Simulation summary

- Ba₃Cd₂Sb₂F₄ (#139): r2SCAN+rVV10 K_0 49 GPa
- Y₃CoNi₂Al₃ (#189): r²SCAN K_0 99 GPa
- MgVSiO₄ (#74): r²SCAN K_0 198 GPa
- Y₆C₂N (#12): r2SCAN+rVV10 K_0 71 GPa
- pyrochlore WO₃: r²SCAN K_0 137 GPa [observed: WO3 (P21/c): bulk modulus 27 GPa]
- V₄N (#152): r²SCAN K_0 213 GPa
- Zn₈TeSe₂S₅ (#5): r²SCAN K_0 70 GPa
- MgV₃Si₂O₈ (#166): r²SCAN K_0 201 GPa
- La₄Au₂O₉ (#114): r²SCAN K_0 111 GPa
- Fe₆Si₂H (#225): r²SCAN K_0 169 GPa
- Cr₃N₂ (#167): r2SCAN+rVV10 K_0 180 GPa
- Be2GeO4 (I-42d): PBEsol K_0 176 GPa
- WB (#225): r²SCAN K_0 319 GPa [observed: WB (I41/amd): bulk modulus 381 GPa (powder, radial X-ray diffraction in a diamond anvil cell to 36 GPa)]
- ZrAl₃ (#194): r²SCAN K_0 110 GPa
- Ti₄Ni₂O (#160): r²SCAN K_0 175 GPa
- Mg(BF₄)₂ (#126): r²SCAN K_0 41 GPa